Benchmark for C9H11ClN2O (P-1)

Volume. Calculations give 9.483 Å³/atom with PET-OMAD-S+D3(BJ) (machine-learned potential), 9.74 Å³/atom with r2SCAN+D3(BJ), 9.792 Å³/atom with rVV10, 9.66 Å³/atom with r2SCAN+rVV10 and 10 Å³/atom with HSE06+D3. In the lab it is 10.41 Å³/atom (293 K, diffraction).